## Sn3GeO8 in Immm
r2SCAN meta-GGA results
average volume per atom: 11.4 Å³/atom

## orthorhombic ZnBa4O in Cmcm
r2SCAN meta-GGA results
average volume per atom: 45.1 Å³/atom

## orthorhombic ScSI in Pmmn
r²SCAN+rVV10 results
average volume per atom: 29.5 Å³/atom

## Ba2SnIrO6 in Fm-3m
r2SCAN meta-GGA results
average volume per atom: 13.6 Å³/atom

## monoclinic Ge3AsP2 in C2/m
r2SCAN meta-GGA results
average volume per atom: 23.6 Å³/atom

## hexagonal UHSe in P-6m2
r2SCAN meta-GGA results
average volume per atom: 18.2 Å³/atom

## phase III nitrate of potash
rev-vdW-DF2 results
average volume per atom: 15.1 Å³/atom
measured: volume 15.04 Å³/atom (123 K, diffraction)

## spinel MgY2Te4
HSE06 hybrid DFT results
average volume per atom: 35.1 Å³/atom

## half-Heusler AlLiSi
HSE06 hybrid DFT results
average volume per atom: 17.2 Å³/atom
measured: volume 17.38 Å³/atom (diffraction)

## cubic ZnCd3S4 in P-43m
r2SCAN meta-GGA results
average volume per atom: 23.8 Å³/atom

## MgPdTe in F-43m
r2SCAN meta-GGA results
average volume per atom: 21.4 Å³/atom

## melilite-type ZnSr2Ge2O7
HSE06 hybrid DFT results
average volume per atom: 14.9 Å³/atom
measured: volume 14.75 Å³/atom (diffraction)

## monoclinic Ta2Zn3O8 in C2/c
HSE06 hybrid DFT results
average volume per atom: 12.4 Å³/atom
measured: volume 12.26 Å³/atom (diffraction)

## Ca2CoSi2O7 in P-421m
r²SCAN+U results
average volume per atom: 12.8 Å³/atom
measured: volume 12.80 Å³/atom (diffraction)

## Li4OsO5 in I4/m
r2SCAN meta-GGA results
average volume per atom: 8.6 Å³/atom

## orthorhombic Au3Pd2Ca in Cmmm
r2SCAN meta-GGA results
average volume per atom: 17.7 Å³/atom